Calculated properties

Task: estimate the PBE+D3(BJ) result for ordered Sn0.5Si0.5S2 (P-4m2, tetragonal).
Answer: average volume per atom 23 Å³/atom

Task: estimate the PBE result for Ga-site Pb (PbGa) (site 1 of 5) in Ga5InN6 (P3m1, trigonal) (1/15 substitution) (remark: doubtful: the moment doesn't fit the electron count, so bands are partly filled on this k-mesh).
Answer: theoretical HOMO-LUMO gap 0.000 eV

Measurements on bulk LiGaS2 (orthorhombic Pna21) find a band gap of 4.15 eV (single crystal, optical absorption).
Task: estimate the LDA result for a (100) slab of lithium gallium disulfide (LiGaS2) (Pmn21, orthorhombic) (film 9.5 angstroms in thickness).
Answer: theoretical direct band gap 2.503 eV

Q: What does HSE06@PBE give for RbInTe2(101) surface (I4/mcm, tetragonal) (film 8.5 angstroms in thickness)?
A: The valence band maximum below the vacuum level is 5.1 eV.

Task: estimate the PBE result for Ti2GaAs3(11-20) surface (P-6m2, hexagonal) (film 3.6 angstroms in thickness).
Answer: surface energy 0.7 J/m2

In the lab, bulk MgSiAs2 (I-42d) shows a band gap of 1.83 eV.
Task: estimate the r2SCAN result for chalcopyrite magnesium silicon arsenide(110) surface (film 6.3 angstroms in thickness).
Answer: theoretical direct band gap 0.570 eV

Task: estimate the LDA result for a 2D slab of ordered Hf0.5Zr0.5S2 (C2/m, monoclinic) (thickness of 2 layers).
Answer: valence band maximum below the vacuum level 6.5 eV

Task: estimate the HSE06@PBE result for W2MoS5Se (Cm, monoclinic).
Answer: theoretical bandgap energy 1.3 eV

Task: estimate the PBE result for Cd2TeS (P-4m2).
Answer: theoretical bandgap energy 0.4 eV

Q: What does MACE-MPA-0+D3(BJ) (machine-learned potential) give for a neutral Hg-site vacancy (VHg) (site 2 of 3) in Cd3Hg3S2Se4 (P3m1, trigonal) (vs. pure elements, 36 atoms/cell)?
A: The ΔEf is 1.4 eV.

Task: estimate the PBE+D3(BJ) result for BiSbTe3 (P2/m, monoclinic).
Answer: cell length a 7.496 Å, unit cell dimension b 4.318 Å, c-axis length 10.34 Å, ρ_calc 7.302 g/cm^3, avg. NN distance rNN 3.047 Å and lattice parameter β (conventional cell) 104.0 degrees

In the lab, ZnSe (F-43m) shows a surface energy of 0.6 J/m² ((110) face, fracture energy, fracture experiments).
Q: What does PBEsol give for the (10-10) surface of wurtzite ZnSe (P63mc) (3.4 Å film)?
A: The surface energy is 0.3 J/m2.

Q: What does r2SCAN give for a neutral O-site vacancy (VO) (site 3 of 4) in Mg4CdZnO6 (P2/m, monoclinic) (cell size N_atoms = 24)?
A: The theoretical maximum gap around the Fermi energy is 1.279 eV and the theoretical HOMO-LUMO gap is 0.727 eV.

Q: What does LDA give for Hg substituting for Al in Ti4AlGeC2 (P-6m2) (under -1.2% of biaxial strain in the (0001) plane (on the ordered crystal's own axes), 1 in 4)?
A: The electronic density of states near the Fermi level (within about 0.4 eV) is 0.419 states/eV per atom.

Q: What does PBE+D3 give for ordered Cd0.5Hg0.5Te0.375S0.125Se0.5 (R3m, rhombohedral) (remark: doubtful: it includes the strain energy of another functional's geometry)?
A: The excess enthalpy over a mechanical mixture of R3m CdHgSSe and R3m CdHgTeSe is 5.899 meV atom⁻¹.

Q: What does PBE give for delafossite CuYO2(11-20) surface (R-3m, rhombohedral) (film 3.5 angstroms in thickness)?
A: The valence band maximum below the vacuum level is 4.9 eV.

Task: estimate the PBE result for 1T-PtSe2 (P-3m1).
Answer: electronic density of states near the Fermi level (within about 0.4 eV) 0.250 states/eV per atom

Task: estimate the PBE result for rutile vanadium(IV) oxide(100) surface (P42/mnm, tetragonal) (film 4.6 angstroms in thickness).
Answer: avg. NN distance rNN 1.803 Å, slab thickness between the outermost nuclei 4.196 Å and shortest interatomic distance d_min 1.799 Å

Task: estimate the r2SCAN result for ordered W0.5Mo0.5SeTe (P3m1, trigonal).
Answer: theoretical maximum gap around the Fermi energy 0.822 eV and theoretical HOMO-LUMO gap 0.822 eV

Task: estimate the PBE result for a neutral S vacancy in wurtzite CdS (P63mc) (36-atom cell).
Answer: average nearest-neighbor outward relaxation at the defect site -0.260 Å and maximum host-atom displacement 0.620 Å

Q: What does PBE give for Re-site In (InRe) in MoReS2Te2 (Imm2, orthorhombic) (1/4 substitution)?
A: The electronic density of states near the Fermi level (within about 0.4 eV) is 0.406 states/eV per atom.

Q: What does rVV10 give for Ge-site B (BGe) (site 1 of 2) in Ge2InSbTe5 (P3m1, trigonal) (1/8 substitution)?
A: The cell length a is 4.302 Å, the c-axis length is 17.61 Å, the average of the 3 shortest interatomic distances from the doping site is 2.226 Å and the per-atom volume change ΔV/V0 is -0.490 %.

Task: estimate the PET-OMat-S (machine-learned potential) result for GaAlPSb (R3m).
Answer: single-crystal elastic constant C44 28.79 GPa

Q: What does PBE give for CoNi2B3 (C2/m, monoclinic)?
A: The formation energy is -0.3 eV per atom.

Q: What does r2SCAN+rVV10 give for Hf3C2N(100) surface (C2/m, monoclinic) (film 20.5 angstroms in thickness)?
A: The electronic density of states near the Fermi level (within about 0.2 eV) is 0.172 states/eV per atom.

In experiments on InAs0.5Sb0.5 (alloy, zinc blende, F-43m), the band gap is 0.11 eV (film, 5 K, magneto-infrared transmission).
Q: What does PBEsol+D3 give for CuPt-ordered InAs0.5Sb0.5(11-20) surface (film 8.9 angstroms in thickness)?
A: The theoretical direct band gap is 0.808 eV.

Q: What does PBEsol give for a neutral C-site vacancy (VC) (site 4 of 4) in CaMgC4 (Cm, monoclinic) (vs. pure elements, 24 atoms/cell) (remark: doubtful: it includes the strain energy of another functional's geometry)?
A: The ΔEf is 2.7 eV.

Task: estimate the LDA result for a 2D slab of ZrTiSeS3O2 (remark: doubtful).
Answer: electron affinity χ 4.8 eV

Q: What does LDA give for O-site H (HO) (site 2 of 3) in epsilon-molybdic anhydride (1/24 substitution) (remark: doubtful: the moment doesn't fit the electron count, so bands are partly filled on this k-mesh)?
A: The total spin magnetic moment of the cell is 0.555 Bohr magnetons and the highest spin magnetic moment among all atomic sites is 0.145 Bohr magnetons.

Q: What does r2SCAN+D4 give for a 2D slab of ordered In0.75Ga0.25Te0.5Se0.5 (Cm, monoclinic) (thickness of 2 layers) (remark: doubtful)?
A: The electron affinity χ is 4.3 eV.

Task: estimate the PBEsol result for O-site N (NO) (5-fold site) in strontium copper tellurate (Sr2CuTeO6) (I4/m, tetragonal) (16.7% N doping) (remark: doubtful: the moment doesn't fit the electron count, so bands are partly filled on this k-mesh).
Answer: theoretical maximum gap around the Fermi energy 0.448 eV and theoretical HOMO-LUMO gap 0.000 eV

Q: What does PET-OMAD-S (machine-learned potential) give for TiSnSe4 (Imma, orthorhombic) (remark: without LO-TO splitting)?
A: The highest Γ-point phonon frequency is 273 cm-1.